{"compound": "Ga4P2AsSb", "space_group": "Pmm2", "method": "GW (G0W0@PBE)", "calculated smallest direct gap [eV]": 0.938}
{"compound": "Mg3As2", "space_group": "P-3m1", "system": "on the lattice of Mg3Sb2", "method": "r²SCAN0", "calculated smallest direct gap [eV]": 1.664, "lab value": "unstrained Mg3As2 (cubic, Ia-3): band gap = 2.6 eV"}
{"compound": "cubic aluminium nitride", "space_group": "F4̄3m, #216", "method": "r²SCAN", "calculated smallest direct gap [eV]": 4.896, "lab value": "AlN (F-43m): smallest direct gap = 5.93 eV (film, spectroscopic ellipsometry)"}
{"compound": "MgH₄O₂Cl₂", "space_group": "C2/m, #12", "system": "+3.38% shear strain between [001] and [010]", "method": "HSE06", "calculated smallest direct gap [eV]": 6.905}
{"compound": "half-Heusler TiPdSn", "space_group": "F-43m", "method": "PBE", "calculated smallest direct gap [eV]": 1.237}
{"compound": "GaSe (gallium monoselenide)", "system": "freestanding sheet", "method": "HSEsol", "calculated smallest direct gap [eV]": 2.918}
{"compound": "AlIn₇P₇As", "space_group": "Pm, #6", "method": "PBE+D3", "calculated smallest direct gap [eV]": 0.491}
{"compound": "GaB₅P₆", "space_group": "P31m, #157", "method": "HSE06@PBE", "calculated smallest direct gap [eV]": 1.838}
{"compound": "CsI", "space_group": "Fm-3m", "system": "+2% biaxial strain in the (111) plane", "method": "GW (G0W0@PBE)", "calculated smallest direct gap [eV]": 5.923, "lab value": "unstrained CsI (Pm-3m): band gap = 6.0 eV"}
{"compound": "SnHf₃S₈", "space_group": "P4̄m2, #115", "method": "HSE06", "calculated smallest direct gap [eV]": 0.224}
{"compound": "B₂AsSb", "space_group": "R3m, #160", "system": "-2% uniaxial strain along [0001]", "method": "optB88-vdW", "calculated smallest direct gap [eV]": 1.141}
{"compound": "Zn2SeTe", "space_group": "R3m", "system": "+2% uniaxial strain along [0001], other dimensions held", "method": "RPBE", "calculated smallest direct gap [eV]": 0.654, "lab value": "unstrained ZnSe0.5Te0.5 (alloy, F-43m): band gap = 2.12 eV"}
{"compound": "Na₂MoO₄ (disodium molybdate)", "space_group": "Cmcm, #63", "method": "B3LYP", "calculated smallest direct gap [eV]": 6.253, "lab value": "Na2MoO4 (Fd-3m): optical gap = 4.57 eV (absorption edge from [F(R)hv]^2 plot, UV-Vis diffuse reflectance)"}
{"compound": "ZnSe (zinc monoselenide)", "system": "-1% biaxial strain in the (001) plane", "method": "HSE06@PBE", "calculated smallest direct gap [eV]": 2.379, "lab value": "unstrained ZnSe (sphalerite, F-43m): band gap = 2.58 eV (at Γ)"}
{"compound": "HfGeO₄ (hafnium germanate)", "space_group": "I4̄m2, #119", "system": "on the lattice of HfSiO4", "method": "HSE06@PBE", "calculated smallest direct gap [eV]": 6.380}
{"compound": "ZrSiGe₂", "space_group": "P3m1, #156", "method": "WC", "remark": "doubtful: the gap is so narrow that the bands may be crossed or inverted", "calculated smallest direct gap [eV]": 0.153}
{"compound": "Sb₂O₃ (antimony sesquioxide)", "space_group": "Fd3̄m, #227", "system": "-0.5% biaxial strain in the (001) plane", "method": "HSE06@PBE", "calculated smallest direct gap [eV]": 4.177, "lab value": "Sb2O3 (Pccn): optical gap = 3.32 eV (taking the transition as direct, at an unstated temperature, by diffuse reflectance, on a powder)"}
{"compound": "nitratine (nitrate of soda)", "method": "MS2", "calculated smallest direct gap [eV]": 3.880}
{"compound": "LiInO₂ (lithium indate)", "space_group": "I4₁/amd, #141", "system": "at 20 GPa", "method": "HSE06@PBE", "calculated smallest direct gap [eV]": 4.828}
{"compound": "TiHfCaBaO₆", "space_group": "F4̄3m, #216", "system": "on the lattice of BaSrHfTiO6", "method": "PBE", "calculated smallest direct gap [eV]": 2.390}
{"compound": "TiN2S6", "space_group": "Fdd2", "method": "PBEsol", "remark": "doubtful: the gap is so narrow that the bands may be crossed or inverted", "calculated smallest direct gap [eV]": 0.149}
{"compound": "ordered Sb₂S₁.₅Se₁.₅", "space_group": "P2/m, #10", "method": "PBE+D3(BJ)", "remark": "doubtful: the gap is so narrow that the bands may be crossed or inverted", "calculated smallest direct gap [eV]": 0.042, "lab value": "Sb2S1.5Se1.5 (alloy, Pnma): band gap = 1.33 eV (nanostructure, optical absorption)"}
{"compound": "MgNaSb", "space_group": "P4/nmm, #129", "system": "-1.2% biaxial strain in the (001) plane", "method": "PBE0@PBE", "calculated smallest direct gap [eV]": 2.361}
{"compound": "Zn₂Pb₂S₃Se", "space_group": "P3m1, #156", "method": "AM05+U", "calculated smallest direct gap [eV]": 1.201}